Simulation summary

crystal & symmetry & system & functional & remark & result & experiment \\
\hline
AlSrSiN3 & No. 4 & - & mBJ & - & calculated widest gap in the density of states around EF 4.556 eV; calculated energy of the lowest unoccupied state relative to the highest occupied state 4.556 eV & - \\
Ga3K & No. 22 & Si_Ga (5-fold site), 1 in 18 & DFT-HSE06 & - & calculated widest gap in the density of states around EF 0.300 eV; calculated energy of the lowest unoccupied state relative to the highest occupied state 0.000 eV & - \\
GeBi2Te4 & No. 166 & Y_Bi, 12.5% Y & r2SCAN+rVV10 & - & calculated widest gap in the density of states around EF 1.053 eV; calculated energy of the lowest unoccupied state relative to the highest occupied state 1.053 eV & undoped GeBi2Te4 (trigonal, R-3m): band gap 0.19 eV \\
Cu2SrO2 & No. 141 & Nb_Sr, 1 in 6 & DFT-r2SCAN & - & calculated widest gap in the density of states around EF 0.231 eV; calculated energy of the lowest unoccupied state relative to the highest occupied state 0.000 eV & undoped Cu2SrO2 (I41/amd): band gap 3.3 eV (298 K) \\
BeHg3Te4 & P-43m & neutral Hg vacancy, 32-atom cell & MS1 & - & calculated widest gap in the density of states around EF 0.353 eV; calculated energy of the lowest unoccupied state relative to the highest occupied state 0.000 eV & - \\
ScI3 & - & Ti_Sc in a sheet, 1 in 8 & N12-SX & - & calculated widest gap in the density of states around EF 2.507 eV; calculated energy of the lowest unoccupied state relative to the highest occupied state 2.507 eV; total magnetic moment per cell 1 Bohr magnetons; largest single-site spin moment (m_max) 0.872 Bohr magnetons & - \\
AlGa3In3Sb7 & No. 8 & - & DFT-HSE06 & - & calculated widest gap in the density of states around EF 0.617 eV; calculated energy of the lowest unoccupied state relative to the highest occupied state 0.617 eV & - \\
SnGe2STe2 & No. 6 & Sn_S× (next to 4 Ge and 2 Sn), 24-atom cell & mBEEF & - & calculated widest gap in the density of states around EF 0.284 eV; calculated energy of the lowest unoccupied state relative to the highest occupied state 0.000 eV & - \\
PtSn2TiS8 & No. 164 & - & r2SCAN+rVV10 & - & calculated widest gap in the density of states around EF 0.569 eV; calculated energy of the lowest unoccupied state relative to the highest occupied state 0.569 eV & - \\
TiSn2O4 & No. 135 & P_Sn, 1 in 8 & DFT-r2SCAN & doubtful: the cells may be in different spin or electronic states, so their differences needn't come from the stated change & calculated widest gap in the density of states around EF 0.910 eV & TiSn2O4 (P42/mbc): optical gap 1.5 eV (roughly, the onset of the photovoltage, at an unstated temperature, by surface photovoltage spectroscopy, on a powder) \\
orthorhombic perovskite InLaO3 & - & - & DD-RSH-CAM & - & calculated widest gap in the density of states around EF 5.423 eV; calculated energy of the lowest unoccupied state relative to the highest occupied state 5.423 eV & - \\
Zn5HgS4Se2 & No. 1 & Cd_Zn (site 1 of 5), 1 in 10 & DFT-r2SCAN & - & calculated widest gap in the density of states around EF 1.409 eV; calculated energy of the lowest unoccupied state relative to the highest occupied state 1.409 eV & - \\
In2CdO4 & No. 141 & - & DSH & - & calculated widest gap in the density of states around EF 3.541 eV; calculated energy of the lowest unoccupied state relative to the highest occupied state 3.541 eV & - \\
Ag2HPO4 & P3112 & Cd substituting for Ag (5-fold site), 1 in 6 & DFT (LDA) & - & calculated widest gap in the density of states around EF 0.984 eV; calculated energy of the lowest unoccupied state relative to the highest occupied state 0.000 eV & - \\
Zn3CdS3Te & No. 160 & - & DD-r2SCANH & - & calculated widest gap in the density of states around EF 2.383 eV; calculated energy of the lowest unoccupied state relative to the highest occupied state 2.383 eV & - \\
Sr3SSe2 & P-3m1 & neutral S interstitial, 24-atom cell & DFT-HSE06 & - & calculated widest gap in the density of states around EF 3.155 eV; calculated energy of the lowest unoccupied state relative to the highest occupied state 3.155 eV & - \\